First-principles data

Task: estimate the DFT-PBE result for NiBi₂ (space group P31m, #157).
Answer: cell volume per atom 25.3 Å³/atom

Q: What does Stillinger-Weber (force field) give for HgCdSeTe (space group Pmm2, #25)?
A: The cell volume per atom is 30.8 Å³/atom.

Q: What does vdW-DF-cx give for magnesium silicon arsenide (MgSiAs₂) (space group Pna2₁, #33)?
A: The cell volume per atom is 24.1 Å³/atom.

Experimentally, Ge2N2O (Cmc21) has a volume of 13.68 Å³/atom (diffraction).
Q: What does SevenNet-l3i5 (machine-learned potential) give for Ge₂N₂O (space group Cmc2₁, #36)?
A: The cell volume per atom is 14.2 Å³/atom.

Q: What does PET-OMat-S (machine-learned potential) give for La₂FeAlO₆ (space group P4/mmm, #123)?
A: The cell volume per atom is 11.3 Å³/atom.

Q: What does LAK give for Pb₃ZrTi₂O₉ (space group Pmm2, #25)?
A: The cell volume per atom is 14.2 Å³/atom.

Q: What does DFT (LDA) give for LaAlSi (space group I41md)?
A: The cell volume per atom is 21.8 Å³/atom.

Q: What does DFT-r2SCAN give for Sr₃HfTiO₇ (space group I4mm, #107)?
A: The cell volume per atom is 13.8 Å³/atom.

Q: What does rev-vdW-DF2 give for WZrSb2Cl2 (space group P-6m2)?
A: The cell volume per atom is 22.7 Å³/atom.

Q: What does SevenNet-l3i5 (machine-learned potential) give for Ca₂ZnGe (space group Fmmm, #69)?
A: The cell volume per atom is 23.9 Å³/atom.

Q: What does DFT-PBE give for GePb3C3Sn (space group R3m)?
A: The cell volume per atom is 22.2 Å³/atom.

Q: What does PBE+D3(BJ) give for RbAlPBr (space group Cc, #9) (+0.5% biaxial strain parallel to (100))?
A: The cell volume per atom is 31.1 Å³/atom.

Task: estimate the PET-OMAD-S (machine-learned potential) result for Au₄NCl (space group I4̄m2, #119) (at 16 gigapascals).
Answer: cell volume per atom 15.9 Å³/atom

Task: estimate the DFT-PBEsol result for ZrMoC₂ (space group P4/mmm, #123) (-0.75% biaxial strain parallel to (001)).
Answer: cell volume per atom 11.1 Å³/atom

Task: estimate the PET-OMat-S (machine-learned potential) result for TaNbO₅ (space group P2/m, #10).
Answer: cell volume per atom 12.8 Å³/atom

Task: estimate the optB88-vdW result for Fe₃Co₃Ni₂ (space group Pmmm, #47).
Answer: cell volume per atom 11.2 Å³/atom

Q: What does PET-MAD-S 1.6 (machine-learned potential) give for ScAlN₂ (space group P3m1, #156)?
A: The cell volume per atom is 9.8 Å³/atom.

As measured, HgO (Imm2) has a volume of 16.13 Å³/atom (diffraction).
Task: estimate the MACE-MPA-0 (machine-learned potential) result for NaCl-type mercuric oxide.
Answer: cell volume per atom 15.0 Å³/atom

Task: estimate the DFT-PBE result for Ti₂NbTa₂C₅ (space group C2/m, #12).
Answer: cell volume per atom 10.8 Å³/atom

Task: estimate the SevenNet-0 (machine-learned potential) result for HfMoP₂ (space group Imm2, #44) (uniaxial [001] strain of -1.6%) (remark: doubtful: it relaxed to a cell whose proportions differ from the given one's by over 8%).
Answer: cell volume per atom 16.1 Å³/atom

Task: estimate the DFT-PBE result for AuCdGe₈ (space group Cmmm, #65).
Answer: cell volume per atom 21.8 Å³/atom

Q: What does Stillinger-Weber (force field) give for Cd₄SSeTe₂ (space group R3m, #160) (+4.5% biaxial strain parallel to (0001))?
A: The cell volume per atom is 31.7 Å³/atom.

Task: estimate the PET-OMat-S (machine-learned potential) result for Fe₂Co₃Ni₃ (space group P4̄m2, #115).
Answer: cell volume per atom 11.0 Å³/atom

In experiments on unstrained MoN (P63mc), the volume is 10.01 Å³/atom (diffraction).
Task: estimate the DFT-PBE result for δ-molybdenum mononitride (space group P6₃mc, #186) (-1% biaxial strain parallel to (0001)).
Answer: cell volume per atom 10.0 Å³/atom